DFT results

## Mo1 Nb1 Si1 (space group P$\bar{6}$2m)
PET-OMAD-S (machine-learned potential) results
volume: 15.1 Å³/atom

## ZrO2 (space group C2/m)
DFT (PBEsol) results
energy of formation: -3.43 eV/atom
experiment: ZrO2 (baddeleyite, P21/c): formation enthalpy -1097.5 kJ/mol (298.15 K)

## AgAuS (space group P21/m)
r2SCAN+D3(BJ) results
remark: without LO-TO splitting
top optical phonon: 323 cm-1

## Al2 B2 Co3 (space group Cmmm)
DFT (r2SCAN) results
density of states within about 0.2 eV of the Fermi level: 0.615 states/eV per atom

## chalcopyrite ZnSnAs$_2$
MACE-MPA-0 (machine-learned potential) results
volume: 26.2 Å³/atom
experiment: volume 25.04 Å³/atom (diffraction)

## HfZrBi2S2 (space group Imm2)
v2-sregTM results
density of states within about 0.2 eV of the Fermi level: 0.259 states/eV per atom

## Bi1 K2 Li4 Sb1 (space group Pmm2), uniaxial strain ε = -2.25% along [001]
hybrid DFT (HSE06) results
volume: 28.0 Å³/atom

## Al4 In1 N5 (space group I$\bar{4}$m2)
hybrid DFT (HSE06) results
lowest optical phonon at the zone centre (negative if imaginary): 123.9 cm⁻¹

## Hf1 S3 Se3 Zr2 (space group P3m1)
HSE06+D3(BJ) results
remark: doubtful: it includes the strain energy of another functional's geometry
energy of formation: -1.69 eV/atom

## Bi1 Li2 Sb1 Se4 (space group P2/m)
SCAN0 results
theoretical band gap: 1.99 eV

## PdNiAuIn (space group Pmmm), -3% biaxial strain in the (001) plane, other dimensions held
HSE03 results
lowest optical phonon at the zone centre (negative if imaginary): 101.0 cm⁻¹

## Mg1 Pb1 Sn2 Te4 (space group P2/m)
r2SCAN0 results
theoretical smallest direct gap: 1.328 eV

## MgZn2STe2 (space group Imm2)
DFT (r2SCAN) results
mean electronic relative permittivity: 6.257
long-wavelength refractive index (mean over directions): 2.501

## Al1 Mn1 (space group Pm$\bar{3}$m), under biaxial strain of +0.8% in the (110) plane
r2SCAN+SOC results
density of states within about 0.2 eV of the Fermi level: 0.521 states/eV per atom
largest spin moment on one atom: 3.387 μB
largest orbital moment on one atom, in size: 0.011 μB
experiment: unstrained Al1 Mn1 (τ, P4/mmm): ordered moment 1.94 μB (for Mn)

## Al1 W1 (space group P4/nmm)
PET-OMAD-S (machine-learned potential) results
shear modulus (Hill average): 80.88 GPa
Young's modulus (Hill average): 211.6 GPa
elastic constant C11: 244.3 GPa
elastic constant C12: 180.0 GPa
elastic constant C13: 142.3 GPa
elastic constant C33: 242.2 GPa

## N4 Nb3 Ru1 (space group P$\bar{3}$m1)
hybrid DFT (HSE06) results
density of states within about 0.2 eV of the Fermi level: 0.556 states/eV per atom

## Ag1 Ge2 Li3 O6 (space group P2$_1$)
DFT (PBEsol) results
energy of formation: -1.64 eV/atom

## Al1 C3 Ge1 N1 Sn2 (space group Pm)
hybrid DFT (HSE06) results
highest zone-centre vibration of the computed cell: 744.3 cm⁻¹
energy of mixing from AlSn3C3N and AlGe3C3N in the Pm structure: 3.515 meV/atom

## Ga3 In3 P4 Sb2 (space group Cm), under biaxial strain of -1.6% in the (001) plane
DFT (r2SCAN) results
remark: without LO-TO splitting
top optical phonon: 351 cm-1

## As2 Mg3 P1 Rb1 Zn1 (space group Pmm2)
DFT (r2SCAN) results
volume: 24.4 Å³/atom

## Au5 Sr1 (space group F$\bar{4}$3m)
HSE12s results
theoretical band gap: 0.00 eV

## Ag1 F6 Sn1 (space group P$\bar{1}$)
DFT (r2SCAN) results
density of states within about 0.2 eV of the Fermi level: 0.611 states/eV per atom

## Al1 As1 Ca4 (space group P4/mmm)
PET-OMat-S (machine-learned potential) results
lowest optical phonon at the zone centre (negative if imaginary): 63.81 cm⁻¹

## Cs2AuCuSe2 (space group C2/m)
DFT (r2SCAN) results
lowest optical phonon at the zone centre (negative if imaginary): 23.65 cm⁻¹
mean electronic relative permittivity: 4.244
long-wavelength refractive index (mean over directions): 2.060

## Pt2Mo-type VNi2 (space group Immm)
PET-OMAD-S (machine-learned potential) results
volume: 11.0 Å³/atom
experiment: volume 11.57 Å³/atom (diffraction)

## Ba1 F1 Li1 S1 (space group P4/nmm)
r2SCAN+D4 results
hole mass (harmonic mean over directions): 1.156 m_e

## monoclinic NiP$_2$, under biaxial strain of +3% in the (010) plane
PET-OMat-S (machine-learned potential) results
remark: without LO-TO splitting
top optical phonon: 431 cm-1

## Au2 Mg1 Sc1 (space group P6$_3$/mmc)
HSE12 results
density of states within about 0.2 eV of the Fermi level: 0.452 states/eV per atom

## Mg2CdHg4Se7 (space group R3m)
DFT (PBEsol) results
volume: 28.0 Å³/atom

## CdZnSc4O8 (space group F-43m)
DFT (PBEsol) results
mean electron mass: 0.38 m_e

## L12 Pt$_3$Ag
optB86b-vdW results
theoretical band gap: 0.00 eV

## AgInTe2O8 (space group C2/m)
r2SCANh results
theoretical smallest direct gap: 1.378 eV